{"formula": "β-Li3PO4", "sg": "Pmn21", "case": "-3% uniaxial strain along [100]", "xc": "DFT (LDA)", "computed electronic band gap [eV]": 5.99, "experiment": "unstrained Li3PO4 (Pnma): optical gap = 8.37 eV (single crystal, 78 K, optical absorption edge at K = 100 cm-1)"}
{"formula": "Cs4CrGeBr12", "sg": "#166", "case": "+3% uniaxial strain along [0001]", "xc": "N12", "computed electronic band gap [eV]": 0.00}
{"formula": "LiTaS3", "sg": "#62", "xc": "CAM-B3LYP", "computed electronic band gap [eV]": 4.09}
{"formula": "HfWSe4", "sg": "#10", "case": "+2.25% biaxial strain in the (001) plane", "xc": "TASK", "computed electronic band gap [eV]": 0.00}
{"formula": "BaMoPO6", "sg": "#149", "xc": "DFT-HSE06", "computed electronic band gap [eV]": 2.29}
{"formula": "ordered Ca2Mg0.5Cd0.5PAs", "sg": "#8", "case": "+1% biaxial strain in the (001) plane", "xc": "DFT-HSE06", "computed electronic band gap [eV]": 1.98}
{"formula": "KAg3ZnC6N6", "sg": "#149", "case": "on the lattice of KAg3CdC6N6", "xc": "DSH", "computed electronic band gap [eV]": 6.25}
{"formula": "ordered Ta0.5Nb0.5S2", "sg": "#164", "xc": "DFT-r2SCAN", "computed electronic band gap [eV]": 0.00}